PBE+U run on triclinic FeCu₃Li₄F₁₂ (P-1, No. 2) finished: volume = 11 Å³ per atom
LAK run on cubic BP finished: volume = 12 Å³ per atom [lab value: volume = 11.77 Å³/atom (diffraction)]
DFT-PBE run on MgZn3O4 (P3m1), -2% uniaxial strain along [0001] finished: volume = 12 Å³ per atom
DFT-PBEsol run on Co2FeAl (Cmmm) finished: volume = 11 Å³ per atom
DFT-r2SCAN run on Nb4C3Si (P63/mmc), -1% uniaxial strain along [0001] finished: volume = 13 Å³ per atom
MACE-MPA-0 (machine-learned potential) run on tetragonal Ba₆SiGeO₁₀ (I-42m, No. 121) finished: volume = 18 Å³ per atom
SevenNet-l3i5+D3(BJ) (machine-learned potential) run on rhombohedral Al₃Sc₅N₈ (R-3m, No. 166) finished: volume = 10 Å³ per atom
DFT-PBEsol run on tetragonal Pb₂SSe (P4/mmm, No. 123), at 3 GPa finished: volume = 26 Å³ per atom
SevenNet-l3i5 (machine-learned potential) run on tetragonal In₂NiTa (I4/mmm, No. 139) finished: volume = 18 Å³ per atom
DFT (LDA) run on orthorhombic Al₂NAs (Pmn2₁, No. 31), +1% uniaxial strain along [100] finished: volume = 15 Å³ per atom
PBE+D3 run on orthorhombic Mg₃PAs (Pmm2, No. 25), +1% biaxial strain in the (001) plane finished: volume = 23 Å³ per atom
DFT-r2SCAN run on monoclinic Zn₂Pb₃SeTe₄ (C2/m, No. 12) finished: volume = 32 Å³ per atom
Tersoff (force field) run on orthorhombic Ge₃Si₅ (Pmm2, No. 25), +3% biaxial strain in the (001) plane finished: volume = 22 Å³ per atom
PET-OMAD-S (machine-learned potential) run on Au6SnGe (Pmm2) finished: volume = 18 Å³ per atom
DFT-PBEsol run on Si8Ge7C (F-43m), -1% biaxial strain in the (001) plane finished: volume = 20 Å³ per atom
DFT-PBEsol run on tetragonal YScN₂ (P4/mmm, No. 123) finished: volume = 13 Å³ per atom